| crystal | space group | system | theory | remark | result | experiment |
|---|---|---|---|---|---|---|
| MgTaAu2 | Pmmm | - | HSE03+SOC | - | computed electronic band gap 0.00 eV | - |
| Mo₃Cr₅ | P4/mmm, no. 123 | - | HSE06 hybrid DFT | - | ΔHf 0.71 eV per atom | - |
| Ca2AuGa | Fm-3m | - | PET-OMat-S (machine-learned potential) | - | bulk elastic modulus 42 GPa | - |
| Sc₂PbSnO₆ | R3, no. 146 | +1% biaxial strain in the (0001) plane | r2SCAN meta-GGA | - | energy relative to the unstrained structure 2.487 meV/atom; average of the two in-plane principal stresses (tension taken as positive) 3.042 GPa | - |
| Sc₂Te₃ | C2/c, no. 15 | - | vdW-DF3-opt1 | - | mean density of states in a window of roughly ±0.2 eV centred on EF 0.043 states/eV per atom | - |
| BaRhCoAs₂ | I4̄m2, no. 119 | - | PBEsol+DMFT | - | largest paramagnetic-state d-shell local moment at long times 0.358 μ_B; maximum short-time (τ = 0) d-shell moment 1.481 μ_B; mass enhancement factor 1.320 | - |
| BeTe | P4₂/mnm, no. 136 | - | HSE06 hybrid DFT | - | computed electronic band gap 2.68 eV | BeTe (F-43m): band gap = 2.8 eV (indirect) |
| In7Pb2 | P-31m | - | OFR2 | - | mean atomic volume 26.7 Å³ per atom | - |
| MoSi2-type Ti2Zn | I4/mmm | - | r2SCAN meta-GGA | - | basal-plane ρλ 10.02 10⁻¹⁶ Ω m²; (ρλ)_c 13.85 10⁻¹⁶ Ω m² | - |
| Hf₂GaO | R3m, no. 160 | - | MACE-MPA-0 (machine-learned potential) | doubtful: it relaxed to a cell whose proportions differ from the given one's by over 8% | G_Hill 51.80 GPa; isotropic Young's modulus in the Voigt–Reuss–Hill (VRH) scheme 137.9 GPa; elastic modulus C11 177.6 GPa; elastic modulus C12 101.4 GPa; elastic modulus C13 116.5 GPa; elastic modulus C33 209.1 GPa | - |
| FrCs₂I₃Br₆ | C2/m, no. 12 | - | r2SCAN meta-GGA | doubtful | mh* (harmonic average over directions) 1.477 m0 | - |
| rhombohedral perovskite KNbO₃ | - | -2% biaxial strain in the (11-20) plane | r2SCAN meta-GGA | - | wavenumber of the lowest-lying optical phonon at the Brillouin zone centre (negative if imaginary) 54.79 cm⁻¹; average high-frequency dielectric constant 5.070; polarization-averaged long-wavelength refractive index 2.252 | unstrained KNbO3 (Amm2): electronic permittivity = 4.69, refractive index = 2.2 (single crystal, at 633 nm) |
| ordered Mg₀.₅Cd₀.₅S | I4̄2d, no. 122 | - | DFT-LDA | - | ΔHf -1.10 eV per atom | - |
| TiCr2SiC4 | P3m1 | - | SevenNet-0 (machine-learned potential) | doubtful: it relaxed to a cell whose proportions differ from the given one's by over 8% | elastic modulus C44 21.54 GPa; νH 0.433; speed of sound (longitudinal, polycrystalline) 7.805 km/s; transverse sound velocity vt of the polycrystalline aggregate 2.675 km/s; Debye temperature from elastic constants 410.2 K | - |
| PtS | P42/mmc | - | GFN1-xTB (tight binding) | doubtful: it relaxed to a cell whose proportions differ from the given one's by over 8% | mean atomic volume 18.6 Å³ per atom | volume = 18.36 Å³/atom (diffraction) |
| CdSnGe₂P₄ | I4̄, no. 82 | - | r2SCAN meta-GGA | - | mean atomic volume 23.0 Å³ per atom | - |